{"formula": "cobalt gold antimonide Co3Au3Sb2", "sg": "P4mm, No. 99", "xc": "PW91", "N(E) within ~0.2 eV of EF [states/eV per atom]": 0.975, "degree of spin polarisation around EF [%]": -41.16, "maximum site-projected spin moment [Bohr magnetons]": 1.408}
{"formula": "NaCl-type CeSb", "case": "+2% isotropic strain within the (001) plane", "xc": "PBE", "remark": "doubtful", "N(E) within ~0.2 eV of EF [states/eV per atom]": 3.767, "degree of spin polarisation around EF [%]": 90.52}
{"formula": "PtAl", "sg": "P3m1", "xc": "LDA", "N(E) within ~0.2 eV of EF [states/eV per atom]": 0.387}
{"formula": "NiO", "case": "sheet", "xc": "r2SCAN", "remark": "doubtful", "N(E) within ~0.2 eV of EF [states/eV per atom]": 0.352}
{"formula": "copper tin oxide CuSnO2", "sg": "P4mm, No. 99", "xc": "PW91", "N(E) within ~0.2 eV of EF [states/eV per atom]": 0.441, "average electron speed at the Fermi level [10⁵ m/s]": 3.312}
{"formula": "silver indium oxide AgInO2", "sg": "Pmma, No. 51", "xc": "PBE", "remark": "doubtful", "N(E) within ~0.2 eV of EF [states/eV per atom]": 0.110}
{"formula": "ruthenium nickel germanide RuNiGe2", "sg": "P4/mmm, No. 123", "case": "+1.8% [110]/[001] shear strain", "xc": "PBE", "N(E) within ~0.2 eV of EF [states/eV per atom]": 0.547, "average electron speed at the Fermi level [10⁵ m/s]": 4.010, "strain-induced change in total energy [meV per atom]": 0.366, "shear stress [GPa]": 0.520}
{"formula": "lithium scandium manganese oxide LiScMn2O4", "sg": "P4/mmm, No. 123", "xc": "PBE", "remark": "not the ground state", "N(E) within ~0.2 eV of EF [states/eV per atom]": 0.283, "degree of spin polarisation around EF [%]": -60.68, "maximum site-projected spin moment [Bohr magnetons]": 3.018}
{"formula": "Si5C2Ge3", "sg": "I-4m2, No. 119", "xc": "PBE", "N(E) within ~0.2 eV of EF [states/eV per atom]": 0.125}
{"formula": "HgS", "sg": "P3121", "case": "at 2 GPa", "xc": "LDA", "N(E) within ~0.2 eV of EF [states/eV per atom]": 0.394}
{"formula": "L12 ScAl3", "xc": "PBE", "N(E) within ~0.2 eV of EF [states/eV per atom]": 0.327, "Drude plasma energy ħω_p averaged over directions [eV]": 5.696, "⟨ρλ⟩ (orientational average) [10⁻¹⁶ Ω m²]": 13.33}
{"formula": "NiCu2Zn", "sg": "P4/mmm", "xc": "PBEsol", "N(E) within ~0.2 eV of EF [states/eV per atom]": 0.280}
{"formula": "intermetallic HfZrNi6", "sg": "P-6m2, No. 187", "case": "-0.5% isotropic strain within the (10-10) plane", "xc": "PBEsol", "N(E) within ~0.2 eV of EF [states/eV per atom]": 0.253, "strain-induced change in total energy [meV per atom]": 0.739, "average in-plane normal stress (+ tensile, − compressive) [GPa]": -1.785}
{"formula": "yttrium chloride YCl", "sg": "P-3m1, No. 164", "xc": "rVV10", "N(E) within ~0.2 eV of EF [states/eV per atom]": 1.363, "average electron speed at the Fermi level [10⁵ m/s]": 2.028}
{"formula": "niobium tungsten sulfide NbWS4", "case": "freestanding sheet", "xc": "MS2", "N(E) within ~0.2 eV of EF [states/eV per atom]": 0.419}
{"formula": "Ga2PSb", "sg": "P3m1, No. 156", "xc": "PBEsol", "N(E) within ~0.2 eV of EF [states/eV per atom]": 0.057}
{"formula": "NbW2Ge3Si3", "sg": "I4mm, No. 107", "case": "-1% isotropic strain within the (100) plane", "xc": "PBEsol", "N(E) within ~0.2 eV of EF [states/eV per atom]": 0.245, "average in-plane normal stress (+ tensile, − compressive) [GPa]": -3.687}
{"formula": "SiGe", "sg": "P63/mmc", "xc": "r2SCAN", "N(E) within ~0.2 eV of EF [states/eV per atom]": 0.340, "average electron speed at the Fermi level [10⁵ m/s]": 11.59}
{"formula": "cubic perovskite SrRuO3", "xc": "PBEsol", "N(E) within ~0.2 eV of EF [states/eV per atom]": 0.603, "degree of spin polarisation around EF [%]": 8.20, "maximum site-projected spin moment [Bohr magnetons]": 0.960, "experimental value": "SrRuO3 (Pnma): ordered moment = 1.4 μB (for Ru, neutron powder diffraction)"}
{"formula": "strontium titanium bismuth oxide Sr2TiBiO6", "sg": "Fm-3m, No. 225", "xc": "LDA", "N(E) within ~0.2 eV of EF [states/eV per atom]": 0.194}
{"formula": "intermetallic MnCoPtNi", "sg": "Pmm2, No. 25", "case": "+1% isotropic strain within the (100) plane", "xc": "TPSS", "N(E) within ~0.2 eV of EF [states/eV per atom]": 0.821, "average electron speed at the Fermi level [10⁵ m/s]": 2.989, "degree of spin polarisation around EF [%]": -29.71, "maximum site-projected spin moment [Bohr magnetons]": 3.334}
{"formula": "Rh4PbAs", "sg": "R-3m", "xc": "PBEsol", "N(E) within ~0.2 eV of EF [states/eV per atom]": 0.626}
{"formula": "AgCdN", "sg": "P63/mmc", "case": "on the lattice of AgZnN", "xc": "r2SCAN", "N(E) within ~0.2 eV of EF [states/eV per atom]": 0.239}
{"formula": "Co2PdPtNi2", "sg": "P3m1", "xc": "PBEsol", "N(E) within ~0.2 eV of EF [states/eV per atom]": 1.181, "degree of spin polarisation around EF [%]": -71.01, "maximum site-projected spin moment [Bohr magnetons]": 1.863}
{"formula": "ZnB2CSi", "sg": "Pmn21", "case": "at 6 GPa", "xc": "TPSS", "N(E) within ~0.2 eV of EF [states/eV per atom]": 0.151}
{"formula": "TiVGe2Si2", "sg": "F222", "case": "-0.8% uniaxial strain along [100]", "xc": "LDA", "N(E) within ~0.2 eV of EF [states/eV per atom]": 0.367}
{"formula": "Ag", "xc": "LDA", "N(E) within ~0.2 eV of EF [states/eV per atom]": 0.270, "average electron speed at the Fermi level [10⁵ m/s]": 14.01, "arithmetic mean of the Voigt and Reuss shear moduli [GPa]": 39.32, "Hill-averaged Young's modulus [GPa]": 107.5, "ν (Hill average)": 0.367, "aggregate compressional wave velocity VP [km/s]": 4.128, "experimental value": "shear modulus = 27 GPa, Young's modulus = 82.7 GPa (fcc), Poisson's ratio = 0.37 (fcc, annealed), longitudinal speed of sound = 3700 m/s (298 K, approximate typical value)"}
{"formula": "AlB3N3As", "sg": "P3m1, No. 156", "case": "pressurized to 4 GPa", "xc": "LDA", "N(E) within ~0.2 eV of EF [states/eV per atom]": 0.219}
{"formula": "WVP2Br2", "sg": "P-6m2, No. 187", "xc": "PBE", "remark": "doubtful", "N(E) within ~0.2 eV of EF [states/eV per atom]": 0.847}
{"formula": "HfTe2", "case": "sheet", "xc": "PW91", "N(E) within ~0.2 eV of EF [states/eV per atom]": 0.234}
{"formula": "WMoTe2S2", "case": "freestanding sheet, both in-plane lattice constants changed by +2.4%", "xc": "PBE", "N(E) within ~0.2 eV of EF [states/eV per atom]": 0.341, "strain-induced change in total energy [meV per atom]": 14.53, "average in-plane stress σ2D (+ tensile, − compressive) [N/m]": 2.739}
{"formula": "tin germanide SnGe", "sg": "P63mc, No. 186", "case": "uniaxially strained by +2.4% along [0001], zero transverse strain", "xc": "r2SCAN", "N(E) within ~0.2 eV of EF [states/eV per atom]": 0.023, "strain-induced change in total energy [meV per atom]": 6.200, "σ (uniaxial, tension positive) [GPa]": 2.834}